First-principles data

## magnesium iron hydride [Fm-3m, No. 225]
LDA results
average volume per atom: 6.8 Å³ per atom
observed: volume = 7.38 Å³/atom (diffraction)

## Ba2Cu2Cd2O5 [C2/m, No. 12]
GAM results
average volume per atom: 16.8 Å³ per atom

## Ta2Ga3 [P-1]
r²SCAN results
average volume per atom: 16.3 Å³ per atom

## Fe4Al3Ge [P4/mmm, No. 123]
GGA-PBEsol results
average volume per atom: 11.5 Å³ per atom